Simulation summary

HSE06+SOC predicts that UN2 (Fm-3m, cubic) has a undoped carriers of each sign (900 K) of 2.5e+17 per cm³.

r2SCAN+rVV10 and r2SCAN gives InCdAgS3 (Cm, monoclinic) an elastic constant (C46) of -5.6 GPa.

HSE06+SOC gives hole-type charge carriers in LaSiP3 (P21/c, monoclinic) a Seebeck coefficient at 900 K (doping 1e+18 per cm³) of 722 μV/K, a Seebeck coefficient at 900 K (doping 1e+19 per cm³) of 536 μV/K, a Seebeck coefficient at 900 K (doping 1e+20 per cm³) of 337 μV/K and a Seebeck coefficient at 900 K (doping 1e+21 per cm³) of 139 μV/K.

r2SCAN meta-GGA gives Ta7LuO19 (P-6c2, hexagonal) (for T = 300 K) a lattice thermal conductivity (a) of 1.3 W/(m K), a lattice thermal conductivity (b) of 1.3 W/(m K) and a lattice thermal conductivity (c) of 2.6 W/(m K).

r2SCAN meta-GGA gives GaZr4C2 (Cmcm, orthorhombic) a resistivity rise at 300 K of 0.41 % per K, a resistivity at 77 K of 4.3 μΩ cm, a resistivity of 8nm wire along best of three axes at 300 K of 33 μΩ cm, a current weighted mean free path at 300 K of 4.8 nm, a Drude lifetime at 300 K of 11 fs and an electronic thermal conductivity by Wiedemann Franz at 300 K of 19 W/(m K).

r2SCAN+rVV10 and r2SCAN predicts that Sr3P4 (Fdd2) has an electron Frohlich coupling of 1.07, an electron polaron binding of 30 meV, an electron polaron mass of 0.95 m_e and a mean longitudinal polar phonon of 27 meV.

r2SCAN+SOC predicts that holes in InAlTeO6 (P-31c) (remark: The holes are so heavy that they may hop rather than move in bands, which the calculation assumes) has a Seebeck coefficient at 900 K (doping 1e+18 per cm³) of 930 μV/K, a Seebeck coefficient at 900 K (doping 1e+19 per cm³) of 731 μV/K, a Seebeck coefficient at 900 K (doping 1e+20 per cm³) of 533 μV/K and a Seebeck coefficient at 900 K (doping 1e+21 per cm³) of 334 μV/K.

r2SCAN meta-GGA predicts that BaMgTe2O7 (Ama2) has an isochoric specific heat at 298 K of 0.395 J/(g K).

r2SCAN meta-GGA predicts that LaPtAuGa2 (P4/nmm) has a highest phonon energy of 27 meV.

r2SCAN meta-GGA predicts that HfTeO5 (C2/c) (at 300 K) has a median free path (heat carriers) of 40 nm, a median speed (heat carriers) of 4.2 km/s and a median lifetime (heat carriers) of 9.0 ps.

r2SCAN+U and HSE06 predicts that RhFe3Zn2O8 (R-3m, rhombohedral) has a static dielectric constant of 14.4.

HSE06+SOC gives electron transport in RuP3 (P-1, triclinic) a Seebeck coefficient at 900 K (doping 1e+18 per cm³) of -699 μV/K, a Seebeck coefficient at 900 K (doping 1e+19 per cm³) of -501 μV/K, a Seebeck coefficient at 900 K (doping 1e+20 per cm³) of -306 μV/K and a Seebeck coefficient at 900 K (doping 1e+21 per cm³) of -126 μV/K.

r2SCAN meta-GGA gives body-centered tetragonal In a superconducting temperature at other mu star (0.10) of 5.0 K and a superconducting temperature at other mu star (0.16) of 3.5 K.

r2SCAN meta-GGA gives Ba2LiB5O10 (P21/m, monoclinic) (for T = 600 K) a frequency below which heat is carried in 100 nm grains (50%) of 70 cm-1 and a frequency below which heat is carried in 100 nm grains (90%) of 790 cm-1.

r2SCAN meta-GGA predicts that BaBePO4F (Cc, monoclinic) (remark: signs depend on the cell's orientation) has a piezoelectric strain coefficient (d31) of 0.7 pC/N, a piezoelectric strain coefficient (d32) of -2.0 pC/N, a piezoelectric strain coefficient (d33) of 1.8 pC/N and a piezoelectric strain coefficient (d35) of 2.0 pC/N.

r2SCAN+rVV10 gives SnCd2SiAs4 (I-42m, tetragonal) a rms displacement along one axis at 298 K (Cd) of 0.132 Å, a rms displacement along one axis at 298 K (Sn) of 0.104 Å, a rms displacement along one axis at 298 K (Si) of 0.096 Å and a rms displacement along one axis at 298 K (As) of 0.107 Å.

r2SCAN meta-GGA gives Ba2ZrTiN4 (P4mm) (at 300 K) a lattice thermal conductivity (a) of 6.7 W/(m K), a lattice thermal conductivity (b) of 6.7 W/(m K) and a lattice thermal conductivity (c) of 4.6 W/(m K).

r2SCAN meta-GGA gives Bi2LuO4Br (P4/mmm, tetragonal) (remark: without LO-TO splitting) a highest zone-center phonon frequency of 554 cm-1.

r2SCAN meta-GGA predicts that Zn4CsP3 (P4/mmm, tetragonal) has an energy above hull of 0.0 meV/atom, a cohesive energy of 2.51 eV/atom and a density of 4.72 g/cm³.

r2SCAN+rVV10 gives Bi2AsS2 (C2/m) a nearest neighbours (As–As) of 2.42 Å and a nearest neighbours (Bi–S) of 2.55 Å.

r2SCAN+rVV10 gives InOCl (Pmmn) (at 300 K) a median free path (heat carriers) of 40 nm, a median speed (heat carriers) of 2.6 km/s and a median lifetime (heat carriers) of 16 ps.

r2SCAN+U gives PtMnAsO6 (C2/c, monoclinic) (for T = 600 K) a median speed (heat carriers along the worst direction) of 1.6 km/s and a median lifetime (heat carriers along the worst direction) of 6.1 ps.

r2SCAN+U+rVV10 gives Fe2Sr3O5Br2 (I4/mmm, tetragonal) a volume of 16.5 Å³/atom. In experiments on it, the volume is 16.56 Å³/atom (diffraction).

HSE06+SOC gives electron transport in Ti2Ga2O7 (P21/c, monoclinic) a Seebeck coefficient at 900 K (doping 1e+18 per cm³) of -812 μV/K, a Seebeck coefficient at 900 K (doping 1e+19 per cm³) of -614 μV/K, a Seebeck coefficient at 900 K (doping 1e+20 per cm³) of -415 μV/K and a Seebeck coefficient at 900 K (doping 1e+21 per cm³) of -215 μV/K.